* VHfSi2O7 [C2]: BEEF-vdW cell volume per atom 12 A^3/atom
* Pt3Au [I4/mmm]: DFT-r2SCAN cell volume per atom 16 A^3/atom
* Ga3Sc2La [P4/mmm], (001) biaxial strain, ε = +0.8%: DFT-r2SCAN lattice parameter a 3.496 Å, cell length c 10.45 Å, crystallographic density Dx 5.693 g/cm³, ⟨dNN⟩ 2.966 Å, min. Ga–1NN distance 2.900 Å, maximum distance from Ga to its first-shell neighbors 3.496 Å
* ordered GeS0.8Te0.2 [I-4m2]: SCAN+rVV10 average DOS within approximately ±0.2 eV of the Fermi level 0.350 states/eV per atom
* CuNiIrBa [R3m]: DFT-r2SCAN product of resistivity and electron mean free path in the ab plane 16.76 10⁻¹⁶ Ω m², c-axis resistivity scaling figure of merit (ρ0λ) 122.7 10⁻¹⁶ Ω m²
* 2H-WSe2 [P63/mmc], at a pressure of 1.5 GPa: r2SCAN+D3(BJ) volumetric strain -2.985 %
* AgIr2Cd3 [P4/mmm]: PBEsol+SOC average DOS within approximately ±0.2 eV of the Fermi level 0.441 states/eV per atom
* ReTiS3Se [P3m1]: rVV10 second-order elastic constant C13 11.51 GPa, second-order elastic constant C33 72.34 GPa, second-order elastic constant C44 10.73 GPa, maximum local spin moment 0.302 μ_B, ν (Hill average) 0.336
* ZrMg2O4 [C2/m]: PET-OMAD-S (machine-learned potential) bulk elastic modulus 133 GPa
* SnSrF6 [P312]: SevenNet-l3i5 (machine-learned potential) (remark: without LO-TO splitting) highest optical phonon frequency at Γ 541 cm^-1
* ordered In0.5Ga0.5As0.5Sb0.5 [R3m]: DFT-HSE06 enthalpy of formation -0.3 eV per atom
* ordered SbSeBr0.25Cl0.75 [P3m1], -1.2% [1-100] uniaxial strain: rVV10 cell volume per atom 29 A^3/atom
* GaZn2CaSi [I4mm], fixed SrZn2GaSi cell: r2SCAN+SOC average DOS within approximately ±0.2 eV of the Fermi level 0.216 states/eV per atom
* pyrite-type PbO2: BEEF-vdW cell volume per atom 14 A^3/atom; vs lab value: PbO2 (P42/mnm): volume 13.87 Å³/atom (diffraction)
* KSbF6 [R-3]: DFT-r2SCAN (remark: doubtful: two programs disagree under PBEsol) cell volume per atom 15 A^3/atom
* Sc2AgAsSe2 [I-4m2]: DFT (LDA) computed energy band gap 0.9 eV
* orthorhombic MgSiO3 perovskite: rigid-ion Morse (force field) (remark: without LO-TO splitting) highest optical phonon frequency at Γ 952 cm^-1; vs lab value: MgSiO3 (R-3): highest zone-centre phonon 802 cm⁻¹ (powder, 293 K, Raman spectroscopy)
* SbAlO3 [Pm-3m]: RPA@r2SCAN enthalpy of formation -2.0 eV per atom
* ordered IrPTe0.25Se0.75 [R3]: DFT-HSE06 computed energy band gap 1.9 eV
* Ca2SiTe4 [I-42m]: PET-MAD-S 1.6+D3(BJ) (machine-learned potential) cell volume per atom 40 A^3/atom
* L12 Rh3Ti, -3% [001] uniaxial strain: WC average DOS within approximately ±0.2 eV of the Fermi level 0.938 states/eV per atom, ⟨vF⟩ 4.002 10⁵ m/s
* TiW2SiC4 [P3m1], +2% biaxial strain parallel to (0001), zero out-of-plane strain: PBEsol+DMFT largest long-lived d-shell local moment in the paramagnetic state 0.060 μ_B, max. instantaneous d moment 1.474 μ_B, quasi-particle mass in units of the bare band mass 1.021
* CaLi2Na2P2 [R-3m], -0.8% [1-100] uniaxial strain: PET-OMAD-S+D3(BJ) (machine-learned potential) ΔE vs. the undeformed cell 0.325 meV/atom, uniaxial stress (tension positive) -0.733 GPa
* InZnAgTi [P4mm]: DFT (LDA) computed energy band gap 0.0 eV
* CoCu8 [I4/mmm]: DFT-HSE06 enthalpy of formation 0.0 eV per atom
* CdBeSeTe [Pmm2], +1% [001] uniaxial strain: DFT-PBEsol ΔE vs. the undeformed cell 0.386 meV/atom, uniaxial stress (tension positive) 0.515 GPa
* P2S3 [P-1], fixed As2S3 cell: HSE06+D3(BJ) computed energy band gap 2.7 eV
* CdZnSeTe [Pmm2], +2% biaxial strain in the (001) plane: DFT-r2SCAN cell volume per atom 29 A^3/atom
* WZr2C2 [R3m]: DFT-r2SCAN cell volume per atom 14 A^3/atom
* GaNaO2 [I-42d], -3% biaxial strain parallel to (100), zero out-of-plane strain: DFT (LDA) ΔE vs. the undeformed cell 14.75 meV/atom, half-trace of the in-plane stress tensor (compression negative) -6.424 GPa
* RbZnAs [P-6m2], on the lattice of KZnAs: DFT-HSE06 computed min. direct gap 1.275 eV
* Bi2Ba3Se6 [R-3m]: r2SCAN+rVV10 cell volume per atom 33 A^3/atom